Calculated properties

HfAl3 (space group Pm-3m, #221), at 12 GPa | DFT (PBEsol) | average volume per atom: 15.2 Å³/atom
eta-AuSn4 (space group Ccce, #68), +1.6% biaxial strain in the (001) plane | r2SCAN+D3(BJ) | average volume per atom: 25.4 Å³/atom; vs measured: unstrained AuSn4 (Aea2): volume = 24.84 Å³/atom (diffraction)
ZnTiGa2 (space group P4/mmm) | DFT-LDA | average volume per atom: 14.1 Å³/atom
HfAgZnIn (space group P4mm, #99) | DFT-LDA | average volume per atom: 17.4 Å³/atom
Nb2W3Mo4 (space group P-3m1, #164) | DFT (PBEsol) | average volume per atom: 15.9 Å³/atom
ZnYPd2 (space group P4/mmm, #123) | HSEsol | average volume per atom: 17.3 Å³/atom
1T-HfSe2, -1% uniaxial strain along [0001] | rev-vdW-DF2 | average volume per atom: 24.7 Å³/atom
Mo2H (space group I41/amd) | PET-MAD-S 1.6 (machine-learned potential) | average volume per atom: 11.2 Å³/atom
Sr2CrWO6 double perovskite (space group I4/m, #87) | MACE-MPA-0 (machine-learned potential) | average volume per atom: 12.7 Å³/atom
BaPdCuGa (space group R3m, #160), -1.5% biaxial strain in the (0001) plane | AM05 | average volume per atom: 22.3 Å³/atom
CsRbNa2Zr2O6 (space group Amm2) | PBE0-1/3+SOC | average volume per atom: 17.2 Å³/atom
ordered In0.5Ga0.5S (space group P21/m, #11), +2.4% biaxial strain in the (010) plane | DFT-LDA | average volume per atom: 26.4 Å³/atom
CoIn4 (space group Pm-3m, #221) | PET-OMat-S (machine-learned potential) | average volume per atom: 25.1 Å³/atom
LuInS2 (space group R3m) | N12 | average volume per atom: 23.9 Å³/atom
NaTlO (space group R-3m, #166) | DFT-LDA | average volume per atom: 17.3 Å³/atom
BiGaO3 (space group Cm, #8) | r2SCAN+D4 | average volume per atom: 12.8 Å³/atom
La2FeAlO6 (space group I4/m, #87), +1.5% biaxial strain in the (001) plane | SevenNet-0 (machine-learned potential) (remark: not the ground state) | average volume per atom: 12.0 Å³/atom
ordered Hg0.25Zn0.75Te (space group Cm, #8) | DFT (PBEsol) | average volume per atom: 29.5 Å³/atom
ordered Mg0.5Hg0.5S (space group R3m, #160) | DFT (r2SCAN) | average volume per atom: 24.3 Å³/atom
Sr2CuZn (space group R3m), +3.6% uniaxial strain along [11-20] | DFT (r2SCAN) | average volume per atom: 33.1 Å³/atom
YAu (space group Cmcm, #63) | hybrid DFT (HSE06) | average volume per atom: 24.0 Å³/atom; vs measured: YAu (Pm-3m): volume = 22.54 Å³/atom (diffraction)
NbAu2 (space group Cmcm) | DFT (r2SCAN) | average volume per atom: 17.4 Å³/atom; vs measured: NbAu2 (P6/mmm): volume = 16.89 Å³/atom (diffraction)
Ni3Sn (space group I4/mmm), -2% biaxial strain in the (110) plane | r2SCAN+rVV10 | average volume per atom: 12.2 Å³/atom; vs measured: unstrained Ni3Sn (Fm-3m): volume = 13.37 Å³/atom (diffraction)
CdHgZn5Te7 (space group R3m, #160) | Stillinger-Weber (force field) | average volume per atom: 29.8 Å³/atom